Computed values

Within r²SCAN, for the best-conducting or the mean polarisation, MgHf2S4 [P2/m] is found to have a first plasmon energy Ep (best-conducting or mean polarisation) of 2.00 eV.
CuTeSe [P3m1] was studied in r²SCAN, where its atomic volume equals 21 A^3/atom.
Within HSE06, copper tantalum telluride [P-43m] is found to have a calculated Eg^dir of 2.28 eV.
Within r²SCAN+rVV10, AgBr [Cmcm] is found to have a D_calc of 6.56 g cm⁻³, a signed distance to the hull of all other phases (positive above) of 19 meV/atom and a cohesive energy per atom of 2.74 eV atom⁻¹. Experimentally, AgBr (Fm-3m) has a cohesive energy of 119 kcal/mol, or 2.58 eV per atom (six-coordinate structure). Experimentally, AgBr (cubic, Fm-3m) has a density of 6473 kg/m³ (293 K).
Within optB86b-vdW, SnO [P21/c] is found to have an atomic volume of 20 A^3/atom. Experiment gives SnO (P4/nmm) a volume of 17.46 Å³/atom (diffraction).
Zn2AlSbSe2 [Imm2] was studied in a calculation of effective masses (r²SCAN on HSE06's structure, without spin-orbit coupling), where its hole effective mass in the lightest direction equals 0.14 m_0, its separation ΔE between the top valence band and the next lower band at the hole band edge equals 0.43 eV, its smallest vertical gap to the next band up among states near the conduction band edge equals 1.56 eV, its minimum VB1–VB2 splitting over states near the VBM equals 0.34 eV and its larger of mean me* and mean mh* at the r²SCAN level equals 0.37 m_0.
Within PBEsol, dolomite-type barium titanium borate is found to have an atomic volume of 12 A^3/atom. In experiments on BaTi(BO3)2 (R-3), the volume is 11.92 Å³/atom (diffraction).
RbNaBr2 [R-3m] was studied in r²SCAN, where its heat of formation equals -1.9 eV atom⁻¹.
indium monotelluride [Cmc21] was studied in r²SCAN, averaged at 300 K, where its ⟨mh*⟩ equals 0.57 m_0. When InTe (tetragonal, I4/mcm) is measured, the hole mass is 0.26 m_e.
Within DD-r²SCANH with spin-orbit coupling, zirconium titanate [Cmm2] is found to have a difference between the lowest direct and fundamental band gaps (E_dir − Eg) in DD-r2SCANH of 0.33 eV.
Within HSE06, tantalum oxyphosphate [Imm2] is found to have a calculated Eg^dir of 5.38 eV and a D_calc of 5.88 g cm⁻³.
La10Dy2Al3Sn [Pm] was studied in linear response in r²SCAN, where its dimensionless e-ph coupling constant equals 1.61.